In₄GaAlN₆ [P3m1] / HSE06 / calculated band gap 1.32 eV
Rb₂LuAgCl₆ [Fm3̄m] / HSE06 (remark: without LO-TO splitting) / highest zone-center phonon frequency 299 cm-1
ordered HgS₀.₆Te₀.₄ [I4̄m2] / MACE-MPA-0 (machine-learned potential) (remark: without LO-TO splitting) / highest zone-center phonon frequency 221 cm-1
SrGa₂B₂O₇ [R32] / PBEsol (remark: doubtful) / hole mass (harmonic mean over directions) 7.340 m_e
In2Si2O7 [C2/m], -1.6% uniaxial strain along [010] / r²SCAN / lattice constant a 6.667 Å / lattice constant b 8.496 Å / lattice constant c 4.740 Å / density 5.040 g/cm³ / mean distance to the nearest neighbour 1.713 Å / shortest distance from In to its first shell of neighbours 2.115 Å; vs experiment: In2Si2O7 (C2/m): a = 6.626, b = 8.604, c = 4.707 Å (single crystal, 300 K, single-crystal X-ray diffraction, on the paper's own axes); unstrained In2Si2O7 (C2/m): density 5112 kg/m³
AlB2-type TiB₂ / r²SCAN+rVV10 / volume 8.5 Å³/atom; vs experiment: volume 8.59 Å³/atom (diffraction)
MgTiCu₄ [F4̄3m], on the lattice of MgHfCu4 / SCAN / density of states within about 0.2 eV of the Fermi level 0.513 states/eV per atom
Zr2TiCu [P42/mmc] / PET-MAD-S 1.6 (machine-learned potential) / formation energy 0.03 eV/atom
Mg₆AuGa [I4/mmm] / HSE06 (remark: doubtful: it includes the strain energy of another functional's geometry) / formation energy -0.17 eV/atom
Cu₇Sn [Fm3̄m] / MACE-MPA-0 (machine-learned potential) / shear modulus (Hill average) 41.54 GPa / Young's modulus (Hill average) 112.0 GPa / elastic constant C11 149.0 GPa / elastic constant C12 109.3 GPa / elastic constant C44 67.77 GPa / Poisson's ratio (Hill average) 0.348
Cs2SCl6 [Fm-3m] / DD-r²SCANH / calculated smallest direct gap 4.247 eV
AgTeF₆ [Fm3̄m], +1.6% biaxial strain in the (111) plane / MS-B86bl / volume 21.0 Å³/atom
Ti₆N [P3̄1m] / PBEsol (remark: without LO-TO splitting) / highest zone-center phonon frequency 575 cm-1
SrCo₂Al₃ [P6/mmm] / PBEsol / volume 16.6 Å³/atom
Cd₂SiGeP₂Bi₂ [C2] / r²SCAN+D3(BJ) / volume 26.8 Å³/atom
Ba₂SiGeO₆ [P2₁] / PBEsol / transverse speed of sound in a polycrystal 2.391 km/s / elastic Debye temperature 313.6 K / hole mass (harmonic mean over directions) 5.031 m_e